First-principles data

We ran r²SCAN+D3(BJ) on CdZn4S5 in R3m (+3.6% shear strain between [0001] and [11-20]) and found that its computed band gap is 2.08 eV. Measurements on CdZn4S5 (alloy, F-43m) find a band gap of 3.25 eV (film, 190 nm, optical absorption).
When Ir₂MnGa in P4/mmm, No. 123 is calculated with GGA-PBEsol, the formation energy is -0.25 eV per atom.
When TaTi2W3 in Amm2 is calculated with PET-OMAD-S (machine-learned potential), the bulk modulus is 192 GPa.
We ran PBEsol+DMFT on TaNbInC in P3̄m1, No. 164 and found that its largest lasting moment of a d shell in the paramagnet is 0.071 μB, its largest instantaneous moment of a d shell is 1.702 μB and its mass enhancement of the quasiparticles is 1.040.
When CdScSbTe in R3m, No. 160 is calculated with GGA-PBEsol (remark: without LO-TO splitting), the highest zone-center phonon frequency is 226 cm⁻¹.
When NbW₄Mo in P3m1, No. 156 is calculated with HSE (remark: doubtful), the density of states within about 0.2 eV of the Fermi level is 0.349 states/eV per atom.
When Ga2Al4Sb3As3 in Pmm2 is calculated with r²SCAN, the computed band gap is 0.90 eV.
We ran r²SCAN on VAsP in C2/m, No. 12 and found that its mean distance from the V site to its 9 nearest neighbours is 2.546 Å.
When CdZn₂Se₃ in P3m1, No. 156 is calculated with HSE (remark: without LO-TO splitting), the highest zone-center phonon frequency is 227 cm⁻¹.
We ran GGA-PBEsol on ordered Al₀.₅In₀.₅O in I4mm, No. 107 and found that its elastic constant C33 is 178.6 GPa, its elastic constant C44 is 31.74 GPa and its Poisson's ratio (Hill average) is 0.347.
When CsRbMg₃SiAs₄ in P2, No. 3 is calculated with r²SCAN, the shortest distance from Mg to its first shell of neighbours is 2.611 Å and the longest distance from Mg to its first shell of neighbours is 3.061 Å.
We ran r²SCAN on BaSrCaAs2 in Cmc21 and found that its mean electron effective mass is 0.41 electron masses.
When TaRuNiCu in Pmmm, No. 47 (under biaxial strain of -0.8% in the (001) plane) is calculated with GGA-PBEsol, the density of states within about 0.2 eV of the Fermi level is 0.207 states/eV per atom, the mean Fermi velocity is 3.951 10⁵ m/s, the energy relative to the unstrained cell is 2.279 meV/atom and the mean in-plane stress, positive in tension is -3.582 GPa.
When Hf₂Ta₂CN₃ in Pmmm, No. 47 is calculated with r²SCAN, the resistivity at 300 K is 29.5 μΩ cm.
We ran r²SCAN on BaSnF₆ in R3̄m, No. 166 (+1% [112̄0] uniaxial strain) and found that its mean transverse strain is -0.272 %.
We ran LAK on Hf₂AgCu in P4/mmm, No. 123 and found that its density of states within about 0.2 eV of the Fermi level is 0.993 states/eV per atom and its mean Fermi velocity is 4.197 10⁵ m/s.
We ran GGA-PBEsol on HgPbSnSe₃ in P3m1, No. 156 and found that its formation energy is -0.35 eV per atom.
We ran GGA-PBEsol on HgSn₂ZnTe₄ in C2/m, No. 12 and found that its volume is 27.6 Å³ per atom.
We ran HSE on Y₃IrAg₂ in P3̄m1, No. 164 and found that its volume is 22.4 Å³ per atom.
When AgCu5 in Pmmm is calculated with GGA-PBEsol, the bulk modulus is 155 GPa.
When Ba₂HgO₃ in R3̄m, No. 166 is calculated with PET-OMat-S+D3(BJ) (machine-learned potential), the lowest optical phonon at the zone centre (negative if imaginary) is 48.46 cm⁻¹.
We ran GGA-PBEsol on GaAlP2 in I-42d (+3% biaxial strain in the (001) plane) and found that its energy relative to the unstrained cell is 13.92 meV/atom and its mean in-plane stress, positive in tension is 3.637 GPa.
When Pt₈Ga in I4/mmm, No. 139 is calculated with GGA-PBEsol (remark: without LO-TO splitting), the highest zone-center phonon frequency is 182 cm⁻¹.
When SrZn₂ in P6/mmm, No. 191 is calculated with GGA-PBEsol, the formation energy is -0.20 eV per atom.